Computed values

Calculations on Sc₄NiRu₂Sn (R3̄m) with r2SCAN yield a n(Sn 5s) per atom summed over filled states of 1.4, a Sn 5s-band center vs. EF (occupied states) of -8.27 eV, a n(Sn 5p) per atom summed over filled states of 3.2 and a Sn 5p-band center vs. EF (occupied states) of -3.04 eV.
With r2SCAN, we obtain for Ba12Ag6Sn (Im-3) an electric field gradient Vzz at Sn of 0.00 ×10²¹ V/m².
With r2SCAN, we obtain for Y₄S₃ (C2/m) a CIELAB lightness L* of 83, an a* (CIELAB colour) of -6, a color parameter b* of 12 and a CIE 1976 a,b chroma of 14.
With r2SCAN, we obtain for Y₂Ni₄ZnSi₃ (P4̄m2) an Y 4d projected DOS at the Fermi level (states/eV per Y atom) of 0.68, a Ni 3d projected DOS at the Fermi level (states/eV per Ni atom) of 0.56, a Zn 3d projected DOS at the Fermi level (states/eV per Zn atom) of 0.017 and a Si 3p projected DOS at the Fermi level (states/eV per Si atom) of 0.37.
Calculations on K₂B₂S₅ (Pnma) with r2SCAN+rVV10 yield a Bader volume averaged over K sites of 21.7 Å3, a Bader volume averaged over B sites of 4.5 Å3 and a Bader volume averaged over S sites of 33.5 Å3.
With r2SCAN, we obtain for Ca3Ag2Si4O14 (C2/c) a nearest-neighbour Si–O distance of 1.59 angstrom, a nearest-neighbour Ag–O distance of 1.96 angstrom and a nearest-neighbour Ca–O distance of 2.30 angstrom.
Calculations on Sr₂RhPdIn₄ (Amm2) with r2SCAN yield a B0 of 54 GPa.
Calculations on Hf₃Mo₂Pd (Cmmm) with r2SCAN yield a λ at the reflectance dip of 450 nm and a minimum reflectance of the dip of 44 %.
With r2SCAN+rVV10, we obtain for KGa₂UCl₈ (P2/m) a magnetization M of 0.00 μB per atom.
With r2SCAN, we obtain for SrFePtO₆ (P312) a modulus of elasticity in shear of 43.0 GPa, a modulus of elasticity in tension of 114 GPa, a Poisson's ratio ν of 0.33, a ρ of 6.05 g/cm^3, a bulk modulus of elasticity of 102 GPa and an elastic anisotropy (universal index) of 1.0.
With r2SCAN, we obtain for ErPdSn (Pnma) a CIELAB lightness L* of 73, an a* (CIELAB colour) of 3, a color parameter b* of 9 and a CIE 1976 a,b chroma of 9.
With r2SCAN, we obtain for Nb2Pd9Bi (P4/mmm) a n(Nb 4d) per atom summed over filled states of 3.9, a Nb 4d-band center vs. EF (occupied states) of -3.58 eV, a n(Pd 4d) per atom summed over filled states of 9.2, a Pd 4d-band center vs. EF (occupied states) of -3.56 eV, a n(Bi 6s) per atom summed over filled states of 1.7 and a Bi 6s-band center vs. EF (occupied states) of -11.41 eV.
With r2SCAN, we obtain for Fe5NiIr4 (P4/mmm) a density of electronic states at εF of 0.37 per eV per atom.
With r2SCAN, we obtain for CaMn2B6 (Immm) a formation energy per atom of -0.46 eV per atom.
Calculations on Cs₂MoF₇ (C2/c) with r2SCAN+U shifted to the HSE06 gap yield a n∞ of 1.60, an optical permittivity ε_opt of 2.57, a RI at 589 nm of 1.63, a birefringence in the long-wavelength limit of 0.039, a birefringence at 589 nm of 0.041 and a direct optical absorption onset E_onset at 1 μm⁻¹ of 5.04 eV.
With r2SCAN, we obtain for Zn₃In₂O₆ (P2₁/m) a conduction-band effective mass along b of 0.20 m0, an a-axis electron effective mass of 0.20 m0 and an effective electron mass along c* of 0.23 m0.
Calculations on KCoPO₄·H₂O (Pc) with r2SCAN+U yield an electric field gradient Vzz at K of -1.49 ×10²¹ V/m², an EFG asymmetry (K) of 0.26, a magnitude of the K quadrupole coupling constant of 2.18 MHz, a highest-frequency K NQR line of 1.10 MHz, an electric field gradient Vzz at Co of 9.13 ×10²¹ V/m² and an EFG asymmetry (Co) of 0.67.
Calculations on Ru4Ga3B2 (P4/mmm) with r2SCAN yield a reflectivity at 450 nm of 45 %, a reflectivity at 550 nm of 42 %, a reflectivity at 633 nm of 46 % and a reflectivity at 650 nm of 47 %.
Calculations on BaLa2Cr2TiO9 (Cmmm) with r2SCAN+U yield an energy offset ΔE to the next same-spin valence band of 0.00 eV.
Calculations on Fe₄Nb₂O₉ (Cc) with r2SCAN+U yield a formation energy relative to the convex hull of 0.0 meV/atom and a ρ of 5.44 g/cm^3.
Calculations on MgSi (P2₁/m) with r2SCAN yield a Bader volume averaged over Mg sites of 6.8 Å3 and a Bader volume averaged over Si sites of 31.0 Å3.
With r2SCAN, we obtain for LiTiO(PO4) (Pnma) a magnitude of the Ti quadrupole coupling constant of 26.9 MHz, a highest-frequency Ti NQR line of 5.76 MHz, an electric field gradient Vzz at P of 0.50 ×10²¹ V/m² and an EFG asymmetry (P) of 0.57.
With r2SCAN with spin–orbit coupling, we obtain for C₅H₁₁Cl₂NO₂PtS (P1) a valence-band spin-splitting energy of 21 meV, a valence-band linear Rashba/Dresselhaus spin-splitting coefficient of 0.15 eV Å and a spin splitting ΔCB of 0.00 meV.
Calculations on La₂Ni₃Si₆ (Cmmm) with r2SCAN yield a mean interband ε″ (800–2500 nm) of 29.
Calculations on SrScPd₂Al (I4̄m2) with r2SCAN yield a worst-axis ρ0λ of 18.1 ×10⁻¹⁶ Ω m².
With r2SCAN, we obtain for Ti₄Mo₃ (Cm) a mean atomic volume of 16.2 A^3/atom.
With r2SCAN+rVV10, we obtain for C₈H₈Cd₂N₁₆ (P2₁/c) an energy separation ΔE to the next valence band of 0.00 eV.
Calculations on La2MoO6 (I41/acd) with GW (G0W0@r2SCAN) yield a theoretical band-gap energy of 4.77 eV. Experimentally, it has an optical gap of 3.65 eV (at an unstated temperature, by reflection spectroscopy, on a powder).
Calculations on Y₂RhIrGa₂ (Pmc2₁) with r2SCAN yield a CIELAB lightness L* of 76, an a* (CIELAB colour) of -1, a color parameter b* of 2 and a CIE 1976 a,b chroma of 2.
With r2SCAN, we obtain for CaBi₂ScO₆ (R3) a theoretical direct band gap of 0.44 eV and a theoretical band gap including spin-orbit coupling of 0.18 eV.
Calculations on YbPt₄Hg (F4̄3m) with r2SCAN yield a theoretical band-gap energy of 0.00 eV.
With r2SCAN+U+rVV10, we obtain for NaTlMoBr₆ (P3̄1c) a largest spin magnetic moment in an atom-centered sphere of 2.23 Bohr magnetons.